According to PBE+rVV10L, K2NaAsCl6 in Fm-3m, cubic (at 2 GPa) has an orientationally averaged effective hole mass (harmonic average) of 2.106 m₀.

At the GGA-PBE level, L21 Ni2MnIn shows an atomic volume of 13.9 Å3/atom. As measured, Ni2MnIn (Fm-3m) has a volume of 13.96 Å³/atom (diffraction).

At the r²SCAN level, TaVMoSi6 in P2, monoclinic shows a density of states N(E) averaged over approximately E_F ± 0.2 eV of 0.372 states/eV per atom.

At the GGA-PBEsol level, Co2Pd2SiGe in P3m1, trigonal (on the lattice of Co2Ni2SiGe) shows a nearest-neighbor distance averaged over all atoms of 2.296 Å and a Pd-site bond distance averaged over the first neighbor shell of 2.542 Å.